DFT results

* D019 Fe₃Ga: HSE06 hybrid DFT DOS within ~0.4 eV of EF 0.396 states/eV per atom, spin polarization near the Fermi level -42.97 %, largest local magnetic moment (spin contribution) 2.872 μB; vs experiment: Fe3Ga (Fm-3m): ordered moment 1.7 μB (for Fe)
* Hf₄RuRh₃ [I4/mmm]: DFT-LDA DOS within ~0.4 eV of EF 0.783 states/eV per atom